cubic PdCd3 (No. 221) / PBEsol / bulk modulus: 103 GPa
rhombohedral LiInO2 (No. 166) / MACE-MPA-0 (machine-learned potential) (remark: without LO-TO splitting) / highest zone-center phonon: 474 cm⁻¹
monoclinic Li3CuF6 (No. 14) / LDA+U / calculated band gap: 1.71 eV
Zn4SSeTe2 (Pm), at 1.5 GPa / PBEsol / calculated smallest direct gap: 0.797 eV
HfSi5N8 (I-4) / GFN1-xTB (tight binding) (remark: doubtful) / hole mass (harmonic mean over directions): 3.436 m_e
tetragonal CsLiCoF4 (No. 123), at 1.5 GPa / r²SCAN / largest spin moment on one atom: 2.513 μB
orthorhombic TiYAl2O6 (No. 44) / AM05 / largest spin moment on one atom: 0.907 μB
orthorhombic ZnSnO2 (No. 74) / optB88-vdW / calculated smallest direct gap: 1.708 eV
hexagonal SiC (No. 194) / r²SCAN / volume: 8.3 Å³ per atom; vs experimental value: SiC (R3m): volume = 10.33 Å³/atom (diffraction)
rhombohedral HfZrCN (No. 160), +3% biaxial strain in the (0001) plane, other dimensions held / PBEsol / mean distance to the nearest neighbour: 2.327 Å / shortest distance from Hf to its first shell of neighbours: 2.317 Å / longest distance from Hf to its first shell of neighbours: 2.328 Å
trigonal Ga2AlP3 (No. 156), +2% biaxial strain in the (0001) plane, other dimensions held / GFN1-xTB (tight binding) / lowest optical phonon at the zone centre (negative if imaginary): 67.20 cm⁻¹
H2CdSiO4 (Pm) / PBEsol / formation energy: -1.67 eV per atom